Q: What does rSCAN give for RhRuHfMg [F-43m]?
A: The atomic volume is 15.8 A^3/atom.

Q: What does PET-MAD-S 1.6 (machine-learned potential) give for TaVGe4 [C2/m] (at 5 GPa)?
A: The atomic volume is 14.7 A^3/atom.

Task: estimate the SG4 result for Zn4BaGeSi2 [P4/mmm].
Answer: atomic volume 18.7 A^3/atom

Task: estimate the hybrid DFT (HSE06) result for EuFeGe3 [I4mm] (remark: doubtful).
Answer: atomic volume 19.9 A^3/atom

Task: estimate the rVV10 result for PtSnNbS6 [P3m1].
Answer: atomic volume 21.0 A^3/atom

Q: What does DFT (r2SCAN) give for Ga2SbS4 [I4/m] (+1.6% biaxial strain in the (001) plane)?
A: The atomic volume is 24.6 A^3/atom.

Task: estimate the PET-OMAD-S (machine-learned potential) result for Zn4Cd2TeSSe4 [P1].
Answer: atomic volume 24.5 A^3/atom

Q: What does MACE-MPA-0 (machine-learned potential) give for Sc6Mg2O [Fm-3m]?
A: The atomic volume is 21.1 A^3/atom.

Q: What does DFT (PBEsol) give for Pd2Ni4Zn5Cd [I4/mmm]?
A: The atomic volume is 12.7 A^3/atom.

Q: What does PET-OMat-S (machine-learned potential) give for Al3GaN4 [P-43m] (at 20 GPa)?
A: The atomic volume is 10.0 A^3/atom.

Q: What does DFT (LDA) give for PtCoSi [F-43m]?
A: The atomic volume is 13.2 A^3/atom.

Q: What does hybrid DFT (HSE06) give for Al2NP [R3m] (at 2.5 GPa)?
A: The atomic volume is 14.6 A^3/atom.

Task: estimate the rVV10 result for CuCaB [P-6m2].
Answer: atomic volume 16.3 A^3/atom

Measurements on CdIn2O4 (Fd-3m) find a volume of 13.75 Å³/atom (diffraction).
Q: What does hybrid DFT (HSE06) give for spinel cadmium indium oxide?
A: The atomic volume is 13.9 A^3/atom.

Q: What does PET-OMAD-S (machine-learned potential) give for Sn2Sc6SiTe3 [C2/m]?
A: The atomic volume is 23.8 A^3/atom.

Task: estimate the hybrid DFT (HSE06) result for FeAlB2O6 [R-3] (remark: not the ground state).
Answer: atomic volume 8.4 A^3/atom